Computed values

Formula  Space group  Case  Functional  Remark  Result  measured
NdPt2Zn3  P6/mmm  -  GGA-PBEsol  -  net magnetic moment μ 0.6 Bohr magnetons per atom  -
ZrBi2  Pnma, no. 62  -  PET-OMat-S (machine-learned potential)  -  formation energy from the elements -0.2 eV per atom  -
B4As3P  P-43m, no. 215  -  B1WC  -  average volume per atom 13 Å^3/atom  -
KLaZrSnO6  I-4  +1% biaxial strain in the (110) plane  CHGNet 0.3.0 (machine-learned potential)  -  E(ε) − E(0) 2.390 meV/atom; half-trace of the in-plane stress tensor (compression negative) 2.686 GPa  -
Ag2CaBr4  C2/m, no. 12  -  GGA-PBEsol  -  formation energy from the elements -1.1 eV per atom  -
monostrontium ruthenate  Pnma, no. 62  -  r²SCAN  -  a-axis length 5.527 Å; lattice parameter b 7.851 Å; lattice parameter c 5.567 Å; ρ_calc 6.508 g/cm^3; mean NN distance 2.086 Å; minimum first-shell distance around O 1.986 Å  a = 5.532, b = 7.849, c = 5.573 Å (orthorhombic perovskite, Pnma setting, powder XRD, on the paper's own axes), density 6.484 g/cm³ (orthorhombic)
AuAg2In2  I4mm, no. 107  -  rMS-RPBEl  doubtful: it includes the strain energy of another functional's geometry  formation energy from the elements -0.1 eV per atom  -
Ba2SbAsO6  Cm  -  SevenNet-l3i5+D3(BJ) (machine-learned potential)  -  min. optical phonon freq. at Γ (imag. as negative) 26.62 cm⁻¹  -